Computed values

We ran PBE on LaYTi2O6 (space group Pm) and found that its density is 5.258 g/cm³, its mean distance to the nearest neighbour is 2.060 Å, its lattice constant a is 5.988 Å, its lattice constant b is 3.536 Å, its lattice constant c is 6.299 Å and its β of the conventional cell is 96.60 °.
When a 2D form of platinum selenide PtSe2 is calculated with PBE, the ionization energy is 5.72 eV.
We ran PBE on the tantalum titanium vanadium carbide Ta3Ti2V2C7 (space group R-3m, rhombohedral) and found that its density of states within about 0.4 eV of the Fermi level is 0.352 states/eV per atom.
We ran PBE on the barium tin niobium oxide Ba3SnNb2O9 (space group P-3m1, trigonal) (remark: doubtful) and found that its mean electron mass is 1.12 m_e.
When TaW5N6 (space group Pm) (+0.8% biaxial strain in the (001) plane) is calculated with PET-OMat-S (machine-learned potential), the energy relative to the unstrained cell is 2.125 meV/atom and the mean in-plane stress, positive in tension is 3.992 GPa.
When Ag2MgHgAs2S6 (space group P1, triclinic) (-1.5% [100] uniaxial strain) is calculated with HSE06+D3(BJ), the computed band gap is 2.37 eV.
We ran r²SCAN on Ti2SiGeO8 (space group Immm) (+1% biaxial strain in the (001) plane) and found that its longest distance from Ge to its first shell of neighbours is 1.917 Å and its strain normal to the (001) plane is -0.228 %.
We ran r²SCAN on cassiterite (SnO2) (+1.5% (110) biaxial strain) and found that its hole mass (harmonic mean over directions) is 1.462 m_e, its energy relative to the unstrained cell is 8.385 meV/atom and its mean in-plane stress, positive in tension is 7.598 GPa.
We ran SCAN on ordered Si0.5Ge0.5 (space group I-4m2, tetragonal) and found that its energy of formation is 0.42 eV/atom.
We ran PBE on Co2Ni2Ag (space group R-3m) (remark: doubtful: it includes the strain energy of another functional's geometry) and found that its energy of formation is 0.24 eV/atom.
We ran MACE-MPA-0 (machine-learned potential) on the vanadium ruthenium silicide VRuSi (space group F-43m, cubic) (remark: without LO-TO splitting) and found that its top optical phonon is 292 cm-1.
When GeBi4Te7 (space group P-3m1, trigonal) (+1.2% [11-20] uniaxial strain) is calculated with rev-vdW-DF2, the lattice constant a is 4.394 Å, the lattice constant c is 23.86 Å, the density is 7.445 g/cm³, the mean distance to the nearest neighbour is 3.082 Å, the shortest distance from Te to its first shell of neighbours is 3.023 Å and the longest distance from Te to its first shell of neighbours is 3.282 Å. In the lab, unstrained GeBi4Te7 (P-3m1) shows a = 4.356, c = 23.928 Å (powder X-ray diffraction). In the lab, unstrained GeBi4Te7 (hexagonal, P-3m1) shows a density of 7.61 g/cm³.
We ran PBE on Sr2RuSnO6 (space group C2/m) and found that its volume is 13.2 Å³/atom.
We ran PBE on ordered Sn0.375Si0.125Ge0.5 (space group P-43m, cubic) (+0.8% (001) biaxial strain) and found that its computed band gap is 0.00 eV.
We ran PBE on cubic SrF2 (space group Fm-3m, cubic) and found that its volume is 16.8 Å³/atom. In the lab, it shows a volume of 15.54 Å³/atom (diffraction).
We ran PBEsol on WTaSi2 (space group Pmc21) and found that its volume is 14.6 Å³/atom.
When SnPbGe2 (space group P-4m2) is calculated with PBEsol, the lattice constant a is 4.389 Å, the lattice constant c is 6.210 Å, the density is 6.540 g/cm³, the mean distance to the nearest neighbour is 2.675 Å, the shortest distance from Pb to its first shell of neighbours is 2.715 Å and the longest distance from Pb to its first shell of neighbours is 2.715 Å.
We ran PBE on the zinc indium gallium oxide Zn4InGaO7 (space group P63/mmc, hexagonal) (-1.2% (0001) biaxial strain) and found that its mean electron mass is 0.17 m_e.
When ordered Nb0.8Ta0.2N (space group R-3m, rhombohedral) is calculated with PBE, the volume is 10.8 Å³/atom.
When Mg5Hg3S4Se4 (space group R3m, rhombohedral) (+1.5% (0001) biaxial strain) is calculated with PET-OMAD-S (machine-learned potential), the volume is 25.7 Å³/atom.
We ran PBEsol on Mg2GeSiN4 (space group Pc, monoclinic) (external pressure of 2.5 GPa) (remark: without LO-TO splitting) and found that its top optical phonon is 887 cm-1.
When the cesium rubidium gold germanide CsRb5Au2Ge8 (space group Pmm2, orthorhombic) (-2.4% (001) biaxial strain) is calculated with PBE0@PBE (remark: doubtful: the step to a band edge, which was taken from another method's bands, may not hold here), the computed band gap is 1.95 eV.
We ran HSE06@PBE on minrecordite (CaZnC2O6) and found that its computed smallest direct gap is 7.210 eV.
We ran LDA on the titanium platinum nickel silicide Ti2PtNiSi4 (space group Pm, monoclinic) (+0.5% (001) biaxial strain) and found that its density of states within about 0.2 eV of the Fermi level is 0.317 states/eV per atom, its energy relative to the unstrained cell is 0.438 meV/atom and its mean in-plane stress, positive in tension is 1.101 GPa.
When TaNbAsP (space group Imm2) (at 10 GPa) is calculated with PBE, the lattice constant a is 3.340 Å, the lattice constant b is 3.377 Å, the lattice constant c is 11.35 Å, the density is 9.855 g/cm³, the mean distance to the nearest neighbour is 2.524 Å and the shortest distance from P to its first shell of neighbours is 2.495 Å.
When the yttrium barium copper oxide YBa2Cu3O7 (space group Pmmm, orthorhombic) is calculated with SevenNet-0 (machine-learned potential), the volume is 13.7 Å³/atom. When YBa2Cu3O7 (Pmmm) is measured, the volume is 13.25 Å³/atom (diffraction).
When the magnesium tantalum oxide MgTa2O6 (space group Cmmm, orthorhombic) is calculated with SevenNet-0 (machine-learned potential), the energy of formation is -2.86 eV/atom.
When antifluorite K2ReBr6 (+1.2% (001) biaxial strain) is calculated with PBEsol (remark: not the ground state), the computed band gap is 0.67 eV.
We ran PBE+D3 on Au (space group Fm-3m) and found that its density of states within about 0.2 eV of the Fermi level is 0.283 states/eV per atom, its mean Fermi velocity is 13.46 10⁵ m/s, its shear modulus (Hill average) is 17.55 GPa, its Young's modulus (Hill average) is 50.71 GPa, its elastic constant C11 is 163.4 GPa and its elastic constant C12 is 148.7 GPa. Experiment gives Au (Fm-3m) a shear modulus of 27 GPa (polycrystal, pure, annealed), a Young's modulus of 79 GPa (fcc), a C11 of 192.3 GPa (single crystal, 300 K, adiabatic) and a C12 of 157 GPa (fcc).
When Ge3As4 (space group I-43d, cubic) (-1.6% (001) biaxial strain) is calculated with r²SCAN (remark: without LO-TO splitting), the top optical phonon is 271 cm-1.
We ran PET-OMAD-S (machine-learned potential) on Sn2Zr3CGe4 (space group Imm2, orthorhombic) (remark: without LO-TO splitting) and found that its top optical phonon is 500 cm-1.
When intermetallic CoAl2 (space group Cmmm, orthorhombic) (external pressure of 15 GPa) is calculated with r²SCAN, the volume is 11.5 Å³/atom.